Computed values

GLLB-SC predicts that cubic tricesium antimonide has a calculated E_gap of 2.37 eV. In the lab, it shows a band gap of 1.6 eV (DO3).
vdW-DF-C09 gives AlInO₃ [Pm3̄m] a calculated E_gap of 0.00 eV.
HSEsol predicts that ZrNbO₄ [Pc] has a calculated E_gap of 0.00 eV.
MACE-MPA-0 (machine-learned potential) predicts that Sc₂GeSiO₇ [Cm] has an average volume per atom of 12.3 Å3/atom.
PBEsol predicts that Zn₂MgS₃ [P3m1] has an a-axis lattice constant of 3.850 angstrom, a c of 9.479 angstrom, a volumetric mass density of 3.428 g/cm^3 and a ⟨dNN⟩ of 2.337 angstrom.
PBE predicts that TiMoRe2 [Fm-3m] has a calculated E_gap of 0.00 eV.
SCAN gives SnHgNi₂ [P6̄m2] (remark: doubtful: it includes the strain energy of another functional's geometry) an enthalpy of formation of -0.08 eV atom⁻¹.
PBE+D3(BJ) predicts that SbBr₃ (antimony(III) bromide) [C2/m] (-0.8% [100] uniaxial strain) has a calculated direct gap Eg,dir of 2.175 eV.
AM05 gives PtCo₂Fe [Pmmm] (remark: doubtful: it includes the strain energy of another functional's geometry) an enthalpy of formation of -0.02 eV atom⁻¹.
PBE predicts that TiO₂ (titanium(IV) oxide) [P6₂22] (+1% (101̄0) biaxial strain) has an average volume per atom of 20.3 Å3/atom. Measurements on unstrained TiO2 (P42/mnm) find a volume of 10.39 Å³/atom (300 K, diffraction).
PET-OMat-S (machine-learned potential) predicts that Ti₃AlC₂ (titanium aluminium carbide 312) [P6₃/mmc] has an average volume per atom of 12.8 Å3/atom.
PBE+U predicts that Pd₄EuB₄ [P4₂/n] has a calculated Eg sampled on the k-grid (possibly larger than the full-zone gap, set to 0 when less than 0.1 eV) of 0.00 eV.
LDA gives TaZr5C4Si2 [P-3m1] an enthalpy of formation of -0.87 eV atom⁻¹.
PBEsol gives rock-salt zirconium(III) nitride [Fm3̄m] a bulk modulus K of 271 GPa. Experimentally, it has a bulk modulus of 249 GPa (cubic rocksalt).
r2SCAN gives InZnScO₄ [R3m] (+0.75% (112̄0) biaxial strain) an average volume per atom of 12.8 Å3/atom.
PBE gives ordered Sc₀.₅In₀.₅N [Cmmm] an enthalpy of formation of -0.75 eV atom⁻¹.